First-principles data

| Crystal | Symmetry | Case | observed | Method | Remark | Result |
|---|---|---|---|---|---|---|
| CdP2 | P21/c | - | - | DFT (PBE) | - | harmonic mean of the directional hole effective masses 0.328 m_e |
| CdZnTe2 | Cm | +1.5% biaxial strain in the (001) plane | - | HSE06@PBE | - | calculated band-gap energy 1.56 eV |
| BaPdS2 (barium palladium sulfide) | Imma | - | - | r2SCAN meta-GGA | - | harmonic mean of the directional hole effective masses 0.734 m_e |
| diamond-cubic Ge | Fd-3m | at 1.5 GPa | Ge (Fd-3m) at ambient pressure: volume = 22.63 Å³/atom (diffraction) | DFT-LDA | - | mean atomic volume 21.7 Å³ per atom |
| CdH2O2 | - | two-dimensional structure | - | MACE-MPA-0 (machine-learned potential) | - | average two-dimensional elastic modulus E_2D 36.92 N/m |
| BaSnS3 (barium tin sulfide) | P6_3/mmc | - | - | PET-OMAD-S (machine-learned potential) | without LO-TO splitting | maximum zone-center phonon frequency (no LO-TO splitting) 338 cm-1 |
| GaAlSe3 (gallium aluminum selenide) | Cm | - | - | DFT (PBEsol) | - | E_f -0.62 eV atom⁻¹ |
| Sb | Pm-3m | at 3 GPa | - | DFT-LDA | - | D(E) averaged from about 0.2 eV below to about 0.2 eV above E_F 0.466 states/eV per atom; average band velocity magnitude at E_F 16.03 10⁵ m/s |
| ordered Cs0.5Li0.5TaO3 | Fm-3m | - | - | DFT (PBEsol) | doubtful | harmonic mean of the directional hole effective masses 1.512 m_e |
| Lu-Ru-Au-Ag compound Lu4RuAuAg2 | R-3m | - | - | PET-OMAD-S (machine-learned potential) | - | polycrystalline shear modulus in the Voigt-Reuss-Hill approximation 33.69 GPa; VRH Young's modulus 90.45 GPa; stiffness matrix element C11 144.3 GPa; stiffness matrix element C12 75.66 GPa; stiffness matrix element C13 68.05 GPa; stiffness matrix element C33 149.1 GPa |
| W3ReO12 (tungsten rhenium oxide) | Cm | at 5 GPa | - | DFT (PBEsol) | - | mean atomic volume 13.5 Å³ per atom |
| NiAl | Pnma | - | - | DFT-LDA | - | D(E) averaged from about 0.2 eV below to about 0.2 eV above E_F 0.371 states/eV per atom |
| ordered BaZr0.5Ti0.5O3 | Fm-3m | +2% biaxial strain in the (001) plane, other dimensions held | - | r2SCAN meta-GGA | - | lowest q = 0 optical phonon frequency ν_opt (minus sign if imaginary) -135.3 cm-1 |
| BaSrOSe | P4/mmm | - | - | DFT-LDA | doubtful | CBM effective mass 0.36 m_e |
| MgIn2GeO6 | P-6m2 | at 8 GPa | - | PET-OMAD-S+D3(BJ) (machine-learned potential) | - | mean atomic volume 11.2 Å³ per atom |
| Ca-Lu-Zr-Cu compound CaLu2ZrCu4 | R-3m | -0.75% uniaxial strain along [0001] | - | DFT (PBE) | - | cell length a 4.786 Å; unit cell dimension c 23.71 Å; calculated density 7.790 g/cm3; mean distance to the closest neighbouring atom 2.818 Å; minimum first-shell coordination distance d_min of Zr 2.769 Å; largest Zr–ligand distance in the first coordination shell 2.885 Å |
| BaVSe3 (barium vanadium selenide) | P6_3/mmc | spins ferromagnetic | BaVSe3 (P63/mmc): volume = 24.87 Å³/atom (diffraction) | DFT (PBEsol) | - | mean atomic volume 23.9 Å³ per atom |
| SnGe7 | P3m1 | - | - | GFN1-xTB (tight binding) | - | mean atomic volume 25.3 Å³ per atom |
| SrHCl | P4/nmm | - | - | HSE06@PBE | - | calculated band-gap energy 5.09 eV |
| Ruddlesden-Popper Sr2SnO4 | I4/mmm | at 4 GPa | - | PET-OMat-S (machine-learned potential) | - | stiffness matrix element C44 62.41 GPa; Poisson's ratio ν_H in the Hill approximation 0.275; polycrystalline longitudinal elastic wave velocity v_l 6.220 km/s; speed of sound (shear waves, polycrystal) 3.467 km/s; θ_D from the mean sound velocity 467.5 K |
| ordered In0.5Al0.5P | P3m1 | +2% biaxial strain in the (11-20) plane | In0.5Al0.5P (alloy, F-43m): smallest direct gap = 2.69 eV (film, 5 K) | GW (G0W0 from PBE) | - | calculated direct band gap 1.979 eV |
| ordered Zr0.5Ti0.5SiO4 | P321 | P321 order with 100% unlike pairs | - | r2SCAN meta-GGA | - | total energy with respect to the P3-ordered phase -0.067 meV per atom |
| β-GaSe | P63/mmc | -1.2% biaxial strain in the (0001) plane | unstrained GaSe (P63/mmc): smallest direct gap = 1.97 eV (powder, diffuse reflectance) | HSE06 hybrid DFT | - | calculated direct band gap 2.019 eV |
| ordered W0.5Mo0.5S1.5Se0.5 | P3m1 | -2.25% biaxial strain in the (0001) plane | - | GW (G0W0 from PBE) | doubtful | calculated direct band gap 3.202 eV |
| ZrTiMo2Si4 | Pmm2 | -2% uniaxial strain along [001] | - | r2SCAN meta-GGA | - | largest Mo–ligand distance in the first coordination shell 2.600 Å; strain averaged over the two transverse directions 0.568 % |
| Au-In compound AuIn | Cmmm | - | - | PBE+D3 | - | mean atomic volume 20.9 Å³ per atom |
| ordered In0.5Ga0.5P0.5Sb0.5 | Pmm2 | +1.2% biaxial strain in the (100) plane | - | DFT (PBE) | - | E_strain 2.671 meV per atom; direction-averaged in-plane stress σ_ip (positive for tension) 1.303 GPa |
| GeSb2Se2Te2 | I-4m2 | at 2 GPa | - | r2SCAN meta-GGA | - | mean atomic volume 27.4 Å³ per atom |
| Ag2In2GeS6 | Cc | +3.38% shear strain between [010] and [001] | - | r2SCAN+rVV10 | - | harmonic mean of the directional hole effective masses 1.002 m_e |
| Ba2TiPbO6 (barium titanium lead oxide) | Fm-3m | - | - | DFT-LDA | - | calculated band-gap energy 1.18 eV |
| cubic perovskite CaSnO3 | Pm-3m | - | CaSnO3 (Pnma): bulk modulus = 166 GPa (powder, ultrasonic interferometry) | DFT (PBE) | - | compression modulus 150 GPa |
| ordered Mg0.25Cd0.25Zn0.5Te | P3m1 | - | - | DFT (PBE) | - | harmonic mean of the directional hole effective masses 0.250 m_e; polycrystalline shear modulus in the Voigt-Reuss-Hill approximation 15.73 GPa; VRH Young's modulus 41.43 GPa; stiffness matrix element C11 59.07 GPa; stiffness matrix element C12 28.14 GPa |